First-principles data

At the HISS level, the Ti3Nb2C4(001) surface [#12] (d_slab = 13.1 Å) (remark: doubtful: it includes the strain energy of another functional's geometry) shows a surface energy of 2.69 J/m². At the HSE06 hybrid DFT level, Pd3PtAu2Zn2 [#107] shows a theoretical band gap of 0.00 eV. At the HSE06 hybrid DFT level, CsAuCdTe2 [#12] shows a theoretical widest gap near the Fermi level of 2.557 eV and a theoretical gap between filled and empty levels of 2.557 eV. According to BEEF-vdW, a lead substitutional on arsenic (PbAs) (site 4 of 6) in BaAs2 [#7] (substitution level 1/24) has a theoretical gap between filled and empty levels of 0.077 eV. According to r2SCAN meta-GGA, a ruthenium substitutional on scandium (Ru_Sc) in scheelite ScVO4 (substitution level 1/10) has a substitution energy of 8.91 eV. According to HISS, the MgZn3S4(010) surface [#8] (d_slab = 5.8 Å) has a theoretical band gap of 4.45 eV. As measured, Zn0.75Mg0.25S (alloy, P63mc) has a band gap of 3.95 eV (film, 300 K, optical transmission). According to r2SCAN meta-GGA, a zirconium substitutional on tantalum (ZrTa) (site 1 of 2) in HfTi2TaN4 [#156] (x_Zr = 16.7%) has a lattice constant a of 3.007 Å, a lattice constant c of 21.21 Å, a mean distance from the doped site to its 6 nearest neighbours of 2.243 Å and a change in volume per atom of 0.629 %. According to HSE06 hybrid DFT, Zr3TiO8 [Pm] has a median energy of the optical transitions of 9.641 eV. According to r2SCAN meta-GGA, Sc3Ru2Ir [P-3m1] has a lattice constant a of 4.523 Å, a lattice constant c of 11.06 Å, a density of 8.968 g/cm³, a mean distance to the nearest neighbour of 2.753 Å and a shortest distance between two atoms of 2.742 Å. According to optB88-vdW, Ba6Au3SbAs2 [#71] (remark: doubtful) has a hole mass (harmonic mean over directions) of 0.491 m_e. At the r2SCAN+D3(BJ) level, a phosphorus substitutional on mercury (PHg) in zinc blende HgSe [#216] (substitution level 1/16) shows a substitution energy of 2.55 eV. According to PET-OMAD-S (machine-learned potential), NbVP8 [C2] has a volume of 16.2 Å³ per atom. At the HSE06 hybrid DFT level, the YSeF(100) surface [#129] (d_slab = 11.5 Å) shows a mean distance to the nearest neighbour of 2.464 Å, a distance between the film's outermost nuclei of 11.44 Å and a shortest distance between two atoms of 2.205 Å. According to HSE06 hybrid DFT, the MgSnGe2O6(001) surface [#15] (d_slab = 5.4 Å) has an ionization energy of 7.01 eV. According to r2SCAN meta-GGA, the Cr2Ag2SbS6(010) surface [#12] (d_slab = 16.1 Å) has an ionization energy of 5.13 eV. According to r2SCAN meta-GGA, neutral interstitial carbon (C_i) in Hf3C2Sb [#194] (36-atom cell, chemical potentials of the pure elements) has a formation energy of 1.95 eV. At the DFT (PBEsol) level, a neutral Au vacancy (site 3 of 3) in Ca2MgAu4Ga3 [P-4m2] (30-atom cell, from the pure elements) shows a formation energy of 1.54 eV. At the DFT (PBEsol) level, FeCoNi4 [P3m1] shows a density of states within about 0.4 eV of the Fermi level of 1.351 states/eV per atom, a spin polarisation near the Fermi level of -52.85 %, a shear modulus (Hill average) of 92.13 GPa, a Young's modulus (Hill average) of 242.5 GPa, an elastic constant C11 of 378.2 GPa and an elastic constant C12 of 159.8 GPa. According to PET-OMat-S (machine-learned potential), a neutral cobalt vacancy defect (VCo) (site 2 of 3) in CrCo7 [#187] (supercell size: 24 atoms, chemical potential limit: Co-rich) has a formation energy of 1.81 eV. At the SevenNet-0 (machine-learned potential) level, a neutral vanadium antisite on the palladium site (site 2 of 4) in V2Pd9Bi [#123] (24-atom cell, chemical potentials of the pure elements) shows a formation energy of -0.28 eV. At the PET-MAD-S 1.6 (machine-learned potential) level, Y2Sc2CSb2 [#139] (remark: without LO-TO splitting) shows a highest zone-center phonon of 455 cm⁻¹. According to HSE12s, Rb3PtO4 [#139] (remark: doubtful: the run may have ended in a false, metastable or unconverged electronic or spin state) has a density of states within about 0.4 eV of the Fermi level of 0.648 states/eV per atom. At the r2SCAN+rVV10 level, the CoPt2Ni4(11-20) surface [#160] (d_slab = 6.5 Å) shows a work function of 4.72 eV. At the HSE06 hybrid DFT level, the Zr3RuZn2(10-10) surface [#164] (d_slab = 12.0 Å) shows a theoretical band gap of 0.00 eV.